Calculated properties

At the DFT (LDA) level, MnGaGe (P4/nmm) (+1% biaxial strain in the (100) plane) shows a total magnetic moment per atom of 0.76 Bohr magnetons per atom. Measurements on unstrained MnGaGe (Cu2Sb type, P4/nmm) find a saturation moment per atom of 0.553 μB.

At the DFT-PBE level, Sn5Si (P3m1) shows a calculated E_g of 0.00 eV.

At the DFT-PBE level, Ba2Fe2OS2F2 (I4/mmm) (-1.2% uniaxial strain along [001]) shows a largest atomic spin magnetic moment of 3.496 Bohr magnetons.

At the DFT-PBEsol level, ordered MnS0.5Se0.5 (P-6m2) (at 20 GPa) shows a mean carrier speed at the Fermi energy of 2.621 10⁵ m/s and a largest atomic spin magnetic moment of 1.957 Bohr magnetons.

According to DFT (LDA), h-BN (remark: doubtful) has a hole conductivity effective mass (directional harmonic mean) of 0.900 m_0.

According to DFT-r2SCAN, Cu2CdHfO4 (I4mm) has a DOS within ~0.2 eV of E_F of 0.253 states/eV per atom.

At the DFT (LDA) level, PbSiCSn (R3m) (at 3 GPa) shows a calculated E_g of 0.00 eV.

At the DFT (LDA) level, akimotoite (MgSiO3) (R-3) shows a V/N of 8.6 Å3/atom. Measurements on it find a volume of 8.75 Å³/atom (diffraction).

At the DFT-r2SCAN level, ZrN (P63/mmc) (-3% uniaxial strain along [1-100], other dimensions held) shows a DOS within ~0.2 eV of E_F of 0.266 states/eV per atom, an E(ε) − E(0) of 18.33 meV atom⁻¹ and a uniaxial stress (tension positive) of -16.25 GPa.

According to PBE+D4, ordered InAs0.8Sb0.2 (I-4m2) has a V/N of 30.0 Å3/atom.

According to optB88-vdW, ThCo3 (R-3m) (+1% biaxial strain in the (0001) plane) has a DOS within ~0.4 eV of E_F of 1.487 states/eV per atom, a spin polarization ratio near the Fermi energy of -9.81 % and a largest atomic spin magnetic moment of 0.373 Bohr magnetons.

At the PBE+D3(BJ) level, HfO2 (P-3m1) (+1.8% shear strain between [11-20] and [0001]) shows an E(ε) − E(0) of 0.057 meV atom⁻¹ and a shear stress of 0.064 GPa.

At the DFT-r2SCAN level, Pb2TiRuO6 (I4/m) shows an a-axis lattice constant of 5.562 Å, a unit-cell parameter c of 7.914 Å, a volumetric mass density of 8.944 g/cm^3, an average nearest-neighbor distance of 2.108 Å, a distance from oxygen to the closest atom in its first coordination shell of 1.967 Å and a first-shell O bond distance (max.) of 1.987 Å.

According to HSE06@PBE, Pb6Hg2S3Se5 (Pm) has a calculated minimum vertical band gap of 1.432 eV.

According to DFT-PBEsol, CaPd2P2 (I4/mmm) (+3% biaxial strain in the (001) plane, other dimensions held) has an average nearest-neighbor distance of 2.523 Å, a distance from phosphorus to the closest atom in its first coordination shell of 2.226 Å and a first-shell P bond distance (max.) of 2.482 Å.

According to DFT-r2SCAN, siderite (FeCO3) (R-3c) (-1.5% uniaxial strain along [1-100]) has a V/N of 9.5 Å3/atom. Measurements on unstrained FeCO3 (R-3c) find a volume of 9.75 Å³/atom (diffraction).

According to SevenNet-0 (machine-learned potential), sphene (CaTiSiO5) (C2/c) (+4.5% biaxial strain in the (100) plane, other dimensions held) has an E(ε) − E(0) of 44.61 meV atom⁻¹ and a ⟨σ_∥⟩ (tension positive) of 12.26 GPa.

At the PBE+D3(BJ) level, ordered In0.25Ga0.75S (P3m1) shows an a-axis lattice constant of 3.667 Å, a unit-cell parameter c of 15.60 Å, a volumetric mass density of 4.133 g/cm^3, an average nearest-neighbor distance of 2.401 Å, a distance from gallium to the closest atom in its first coordination shell of 2.371 Å and a first-shell Ga bond distance (max.) of 2.617 Å.

According to revPBE, ScInSiGeO7 (P1) has an electron effective mass of 0.45 m_0.

At the PBE+D3(BJ) level, HfSnI8 (P2) shows an electron effective mass of 1.12 m_0.

According to DFT-PBE, Rb2AgBiCl6 (P4/mmm) (at 2 GPa) has a V/N of 30.8 Å3/atom.

According to DFT-PBE, Te2Ta2S9 (Fdd2) has an electron effective mass of 1.22 m_0.

At the PBEsol+D3(BJ) level, CdI2-type SnSe2 (-1% biaxial strain in the (0001) plane) shows a wavenumber of the lowest-lying optical phonon at the Brillouin zone centre (negative if imaginary) of 132.1 cm⁻¹.

According to GFN1-xTB (tight binding), ordered In0.25Ga0.75N (P3m1) has a V/N of 13.9 Å3/atom.